wurtzite boron monophosphide, ε_biax = -1% in the (0001) plane by SCAN => volume 11.3 Å³/atom; vs experiment: unstrained BP (F-43m): volume = 11.68 Å³/atom (diffraction)
delafossite PdCoO2 by PBEsol => volume 10.1 Å³/atom
monoclinic zinc titanium tungsten oxide (ZnTiWO6) in #8 by LDA => volume 11.3 Å³/atom
monoclinic titanium hafnium oxide (Ti2HfO5) in #8 by MACE-MPA-0 (machine-learned potential) => volume 12.2 Å³/atom
AlGa2P2As in Imm2 by LDA => volume 20.7 Å³/atom
tetragonal lead tin titanium oxide (Pb2SnTiO6) in #123 by PBEsol => volume 12.8 Å³/atom
rhombohedral lead bismuth hafnium oxide (PbBi2HfO6) in #146 by MACE-MPA-0+D3(BJ) (machine-learned potential) => volume 15.7 Å³/atom
orthorhombic tungsten titanium oxide (WTiO4) in #65, uniaxial [001] strain of -2.4% by PBE => volume 11.0 Å³/atom
monoclinic MgSiO3 (magnesium metasilicate) in #12, ε_biax = +3% in the (100) plane by rigid-ion Morse (force field) => volume 10.4 Å³/atom; vs experiment: unstrained MgSiO3 (Pbca): volume = 10.42 Å³/atom (diffraction)
Hf3W3CN5 in P3m1 by PET-OMat-S (machine-learned potential) => volume 11.1 Å³/atom
GeSi3C6 in Cm, -2% biaxial strain in the (001) plane by MACE-MPA-0 (machine-learned potential) (remark: doubtful: it relaxed to a cell whose proportions differ from the given one's by over 8%) => volume 10.1 Å³/atom
monoclinic AlB5N4P2 in #8 by r²SCAN => volume 11.3 Å³/atom
cubic Cs3Sb in Fm-3m by PET-OMAD-S (machine-learned potential) => volume 45.8 Å³/atom
rhombohedral SnSi4C3Ge2 in #160 by PET-OMat-S (machine-learned potential) => volume 15.6 Å³/atom
tetragonal MoGeSi in #107, ε_biax = +1.5% in the (001) plane by PET-OMAD-S (machine-learned potential) => volume 14.4 Å³/atom
orthorhombic hafnium titanium molybdenum silicide (Hf2TiMoSi4) in #25 by MACE-MPA-0 (machine-learned potential) => volume 16.4 Å³/atom